Computed values

Measurements on the (110) surface of AlSb (F-43m) find an electron affinity of 3.6 eV ((110) face, photoelectric threshold minus the band gap). PBE+D3 predicts that a (110)-oriented zinc-blende AlSb surface (13.1 Å thick film) has an electron affinity χ of 4.02 eV.
optB88-vdW predicts that a (110)-oriented chalcopyrite As2SnZn surface [I-42d, No. 122] (4.1 Å thick film) has an electron affinity χ of 4.20 eV.
r²SCAN predicts that a (11-20)-oriented CCaFKO3 surface [P-6m2, No. 187] (12.9 Å thick film) has an electron affinity χ of 1.43 eV.
PBEsol gives a (11-20)-oriented Al2AsInP2 surface [P3m1, No. 156] (6.0 Å thick film) an electron affinity χ of 5.01 eV.
PBE+D3 gives a sheet of BiSbSeTe2 [P2/m] (2 layers) an electron affinity χ of 4.46 eV.
PBEsol gives a thin film exposing the (101) face of Bi2O2Te (approximately 8 Å thick, indexed in the unit cell of the ordered structure) an electron affinity χ of 3.22 eV.
PBE predicts that a (11-20)-oriented Cd4MgSe3Te2 surface [R3m, No. 160] (8.8 Å thick film) has an electron affinity χ of 4.00 eV.
r²SCAN+D3(BJ) gives the (010) surface of InGaS3 [Cm] (7.6 Å film) an electron affinity χ of 4.48 eV.